Computed values

formula & symmetry & theory & result & lab value \\
\hline
CuCrSnSe₄ & Imma, No. 74 & r2SCAN meta-GGA & largest atomic moment 2.91 μB; magnetisation 0.00 T; lead of parallel spins over the best other order -16 meV per magnetic atom & - \\
Nd3Ni2Al5 & P4/mbm & r2SCAN meta-GGA & volume 20.0 Å³ per atom & - \\
SrZn₂O₃ & Cmc2₁, No. 36 & r2SCAN meta-GGA & bulk modulus 113 GPa & - \\
Mg₄CdS₅ & R3m, No. 160 & derived from DFT (r2SCAN) & band gap of the r2SCAN run from which G0W0 starts 2.85 eV & - \\
Cu2ZnSiTe4 & I-4 & r2SCAN meta-GGA & formation energy -0.23 eV per atom & - \\
HgCd2Te3 & Cc & G0W0 from r2SCAN & least direct gap by G0W0 from r2SCAN 1.05 eV; excess of the least direct gap over the band gap by G0W0 from r2SCAN 0.00 eV & - \\
SiAs4Te7 & P-3m1 & HSE06 hybrid DFT & calculated band gap 0.21 eV & - \\
monoclinic Nb₆C₅ & C2/m, No. 12 & r2SCAN meta-GGA & volume 12.2 Å³ per atom & volume = 12.00 Å³/atom (diffraction) \\
BiGeSe & C2/m & r2SCAN+rVV10 & density 6.73 g/cm³; energy above competing phases 163 meV/atom; cohesive energy 3.18 eV/atom & - \\
Sc₆Co₂Sn & Immm, No. 71 & r2SCAN meta-GGA & formation energy -0.34 eV per atom & - \\
gamma-magnesium orthogermanate & - & r2SCANh & calculated band gap 5.15 eV & Mg2GeO4 (spinel, Fd-3m): optical gap = 5.1 eV (film, spectroscopic ellipsometry) \\
CeRuB2 & Pnma & r2SCAN meta-GGA & net magnetic moment 0.00 μB per atom & - \\
Y₂MoO₆ & I-42m, No. 121 & r2SCAN meta-GGA & shear modulus 38 GPa; Young's modulus 103 GPa & - \\
(120)-oriented KHS₃ surface & P2₁, No. 4 & r2SCAN+rVV10 & surface energy 0.28 J/m² & - \\
NaCdAs & F-43m, No. 216 & r2SCAN meta-GGA & volume 23.4 Å³ per atom & NaCdAs (Pnma): volume = 22.71 Å³/atom (diffraction) \\
Sr₂Te₃ & P-1, No. 2 & derived from diffusion Monte Carlo on cohesion (with LDA's fixed nodes) and from the RPA on formation and cohesion (on r2SCAN's orbitals) & shortfall of the RPA's cohesive energy 0.23 eV per atom & - \\